Computed values

Crystal  Symmetry  System  Theory  Remark  Result  experiment
ZrTaW$_{2}$Ge$_{2}$  No. 99  on the lattice of ZrTaV2Ge2  DFT (PBEsol)  without LO-TO splitting  highest Γ-point phonon frequency 303 cm^-1  -
NbS$_{2}$  No. 166  -0.5% biaxial strain in the (0001) plane  TASK  -  electronic DOS in a window of about ±0.2 eV centered on the Fermi energy 0.569 states/eV per atom; average electron speed at the Fermi level 4.712 10⁵ m/s  -
1T-NbTe$_{2}$  -  +2.25% uniaxial strain along [11-20], other dimensions held  HSE06+D3(BJ)  -  electronic DOS in a window of about ±0.2 eV centered on the Fermi energy 0.509 states/eV per atom; average electron speed at the Fermi level 5.691 10⁵ m/s; strain energy 4.767 meV per atom; uniaxial stress (tension positive) 2.877 GPa  -
Ba$_{2}$AgP  No. 160  -  DFT-LDA  without LO-TO splitting  highest Γ-point phonon frequency 211 cm^-1  -
AuRhO$_{2}$  No. 166  -  optB88-vdW  -  G$_{VRH}$ 47.98 GPa; isotropic Young's modulus in the Voigt–Reuss–Hill (VRH) scheme 131.9 GPa; elastic tensor component C$_{11}$ 242.9 GPa; elastic tensor component C$_{12}$ 113.2 GPa; elastic tensor component C$_{13}$ 139.3 GPa  -
Cd$_{2}$SrBr$_{6}$  No. 189  -  r2SCAN meta-GGA  -  volume per atom 28 Å3/atom  -
Sn$_{3}$CdO$_{4}$  No. 38  -  LAK  -  electronic DOS in a window of about ±0.2 eV centered on the Fermi energy 0.033 states/eV per atom  -
TiPtNiZn  No. 119  -  r2SCAN meta-GGA  -  formation energy -0.7 eV atom⁻¹  -
CaMgCd$_{2}$O$_{4}$  No. 65  -  r2SCAN meta-GGA  -  energy of mixing ΔE$_{mix}$ (reference states: CaMg$_{3}$O$_{4}$ and CaCd$_{3}$O$_{4}$, both in space group Cmmm) 26.63 meV per atom  -
WMo$_{2}$  No. 67  on the lattice of NbMo2  DFT (PBEsol)  -  EPC constant λ 0.396; electron mean free path at 300 K 11.76 nm  -
ordered Hf$_{0.25}$Zr$_{0.75}$Br$_{2}$  No. 160  -  rVV10  -  direction-averaged hole mass m$_{h}$ (harmonic mean) 0.634 mₑ; G$_{VRH}$ 20.99 GPa; isotropic Young's modulus in the Voigt–Reuss–Hill (VRH) scheme 52.91 GPa; elastic tensor component C$_{11}$ 111.0 GPa; elastic tensor component C$_{12}$ 21.59 GPa  -
ScGaZnO$_{4}$  No. 160  -  DFT (PBEsol)  -  volume per atom 11 Å3/atom  -
scheelite YNbO$_{4}$  -  +1.6% biaxial strain in the (001) plane  DFT (PBEsol)  -  lowest Γ-point phonon frequency excluding acoustic modes (imaginary reported as negative) 110.5 cm^-1; ε$_{∞}$ (isotropic average) 4.829; directionally averaged long-wavelength refractive index 2.197; n$_{e}$ − n$_{o}$ -0.080  -
AlN  No. 160  +1.6% uniaxial strain along [0001]  r2SCAN meta-GGA  -  volume per atom 11 Å3/atom  unstrained AlN (P63mc): volume = 10.43 Å³/atom (diffraction)
In$_{4}$Al$_{2}$PAs$_{5}$  No. 156  -  mBEEF  -  calculated smallest valence-to-conduction band gap at the same k-point 0.784 eV  -
MnAlSn  No. 107  -  PET-OMat-S (machine-learned potential)  -  volume per atom 16 Å3/atom  -
Ca$_{2}$Cu$_{2}$BiAs  No. 187  -  HSE06 hybrid DFT  -  volume per atom 23 Å3/atom  -
BaCdGa  No. 194  on the lattice of BaCdSn  mBEEF  -  electronic DOS in a window of about ±0.2 eV centered on the Fermi energy 1.141 states/eV per atom  -
InGaTe2  P4/mmm  at 1.5 GPa  r2SCAN meta-GGA  -  isotropically averaged Drude plasma energy 6.019 eV; ω$_{p}$ (basal plane) 6.175 eV; free-carrier plasma energy in the c direction 5.695 eV; (ρλ)_avg over directions 13.68 10⁻¹⁶ Ω m²; bulk resistivity × MFP, basal plane 13.23 10⁻¹⁶ Ω m²; (ρλ)_c 14.69 10⁻¹⁶ Ω m²  -
BaSi2  P4332  -  vdW-DF3-opt2  -  volume per atom 25 Å3/atom  BaSi2 (P-3m1): volume = 25.20 Å³/atom (diffraction)
CdZn3S2Se2  Cmm2  -  HSE06 hybrid DFT  -  calculated bandgap 2.4 eV  -
BaZrAg  No. 129  -  DFT (PBEsol)  -  electronic DOS in a window of about ±0.2 eV centered on the Fermi energy 1.423 states/eV per atom; elastic tensor component C$_{11}$ 46.44 GPa; elastic tensor component C$_{12}$ 22.26 GPa; elastic tensor component C$_{13}$ 25.49 GPa; elastic tensor component C$_{33}$ 28.30 GPa; elastic tensor component C$_{44}$ 12.33 GPa  -
SrGeTeO$_{6}$  No. 149  -  DFT (PBEsol)  -  ε$_{s}$ 10  -
Mg$_{5}$CdZn$_{2}$O$_{8}$  No. 123  at 10 GPa  DFT-LDA  -  calculated bandgap 1.0 eV  -